First-principles data

We ran DFT (r2SCAN) on Ga3B4P7 (space group R3m) and found that its theoretical minimum direct band gap is 1.215 eV. We ran TASK on Na₂Li₂SnO₄ (space group C2/m, No. 12) and found that its theoretical minimum direct band gap is 4.348 eV. When mercuric silicofluoride (space group R3̄, No. 148) (at the lattice parameters of HgGeF₆) is calculated with hybrid DFT (HSE06), the theoretical minimum direct band gap is 5.482 eV. We ran RS-DDH on lutetium orthoarsenate (space group P2/c, No. 13) (at the lattice parameters of LuVO₄) and found that its theoretical minimum direct band gap is 5.333 eV. We ran r²SCAN+rVV10 on MgZn4S4Se (space group Imm2) and found that its theoretical minimum direct band gap is 2.522 eV. We ran DFT (PBEsol) on ordered MgSe₀.₅Te₀.₅ (space group P4/mmm, No. 123) and found that its theoretical minimum direct band gap is 0.882 eV. When Cu₃In₂AlO₆ (space group C2/m, No. 12) is calculated with optB86b-vdW, the theoretical minimum direct band gap is 0.907 eV. When AuGaO₂ (space group R3̄m, No. 166) (at 15 GPa) is calculated with hybrid DFT (HSE06), the theoretical minimum direct band gap is 2.544 eV. When CdInPSe (space group R3m, No. 160) (-3% strain applied along the [0001] axis) is calculated with DFT (r2SCAN), the theoretical minimum direct band gap is 0.861 eV. When MgCu₂HfTe₄ (space group I4̄2m, No. 121) ((001) plane strained biaxially by -3%, remaining dimensions unchanged) is calculated with DFT (PBEsol), the theoretical minimum direct band gap is 0.723 eV. When CsInBr₂ (space group R3̄m, No. 166) (+0.75% equibiaxial strain in (0001)) is calculated with B1WC, the theoretical minimum direct band gap is 3.717 eV, the elastic strain energy is 0.063 meV per atom and the ⟨σ_∥⟩ (tension positive) is 0.097 GPa. When Mo₃S₅Te (space group P31m, No. 157) is calculated with rVV10, the theoretical minimum direct band gap is 0.626 eV. When unstrained GeBi4Te7 (layered, alternating Bi2Te3 quintuple and GeBi2Te4 septuple layers, PbBi4Te7 type, P-3m1) is measured, the band gap is 0.17 eV (single crystal, 23 K, ARPES). When GeBi₄Te₇ (space group P3̄m1, No. 164) (-2.4% strain applied along the [112̄0] axis) is calculated with evGW0@PBEsol, the theoretical minimum direct band gap is 0.780 eV. We ran hybrid DFT (HSE06) on ordered In₀.₈Al₀.₂As (space group Imm2, No. 44) and found that its theoretical minimum direct band gap is 0.794 eV. When tungsten(VI) sulfide (space group P2₁/c, No. 14) is calculated with vdW-DF2, the theoretical minimum direct band gap is 0.949 eV. When Cu₂CdSiS₂Te₂ (space group C2, No. 5) (-2% strain applied along the [001] axis) is calculated with DD-r²SCANH, the theoretical minimum direct band gap is 1.778 eV. As measured, unstrained Ag0.5Ga0.5Ge0.5Se2 (alloy, I-42d) has a band gap of 1.86 eV. When AgGaGeSe₄ (space group I4̄, No. 82) (+2.4% strain applied along the [100] axis) is calculated with r²SCAN+D3(BJ)-ATM, the theoretical minimum direct band gap is 1.689 eV. We ran DFT (r2SCAN) on CsRbCdMg₂O₄ (space group Cm, No. 8) and found that its theoretical minimum direct band gap is 2.288 eV. We ran DFT (r2SCAN) on Cd3SSe2 (space group Imm2) and found that its theoretical minimum direct band gap is 1.154 eV. When LiCaCoH₆ (space group F4̄3m, No. 216) ((110) plane strained biaxially by +2%, remaining dimensions unchanged) is calculated with hybrid DFT (HSE06), the theoretical minimum direct band gap is 4.487 eV. Measurements on unstrained ZnO (zinc blende, F-43m) find a band gap of 3.27 eV. When zinc monoxide (space group F4̄3m, No. 216) (+1.2% strain applied along the [001] axis) is calculated with hybrid DFT (HSE06), the theoretical minimum direct band gap is 2.359 eV, the elastic strain energy is 0.351 meV per atom and the uniaxial stress (tension positive) is 0.806 GPa. When ordered NaMgAs₀.₅Sb₀.₅ (space group P4mm, No. 99) is calculated with hybrid DFT (HSE06), the theoretical minimum direct band gap is 1.391 eV. When B3 beryllium monosulfide (+2% equibiaxial strain in (110)) is calculated with DFT (PBEsol), the theoretical minimum direct band gap is 5.159 eV. We ran hybrid DFT (HSE06) on MgZn₂Te₃ (space group Cmc2₁, No. 36) and found that its theoretical minimum direct band gap is 2.578 eV. We ran DFT (r2SCAN) on Ba₃SrTa₂O₉ (space group P3̄m1, No. 164) ((0001) plane strained biaxially by +2%, remaining dimensions unchanged) and found that its theoretical minimum direct band gap is 3.905 eV. We ran r²SCAN0 on ordered In₀.₅Al₀.₅S₀.₅Te₀.₅ (space group Pm, No. 6) and found that its theoretical minimum direct band gap is 2.787 eV. When SrHfN₂ (space group P4/nmm, No. 129) is calculated with hybrid DFT (HSE06), the theoretical minimum direct band gap is 2.570 eV. When Ge₂BiSbSe₅ (space group Cm, No. 8) is calculated with evGW@r²SCAN, the theoretical minimum direct band gap is 0.475 eV. When ordered In₀.₂Ga₀.₆Al₀.₂Sb (space group R3m, No. 160) is calculated with HISS+SOC, the theoretical minimum direct band gap is 0.455 eV. When Pb₃GeS₄ (space group Amm2, No. 38) is calculated with r²SCAN0+SOC, the theoretical minimum direct band gap is 1.957 eV. Experiment gives Al0.75Ga0.25N (alloy, wurtzite, P63mc) a band gap of 5.25 eV (film, 300 K, deep-UV photoluminescence). We ran DD-r²SCANH on GaAl3N4 (space group P3m1) (-1.2% uniaxial strain along [0001]) and found that its theoretical minimum direct band gap is 5.603 eV. When Na₂CaSiSe₄ (space group I4̄2m, No. 121) is calculated with hybrid DFT (HSE06), the theoretical minimum direct band gap is 3.103 eV.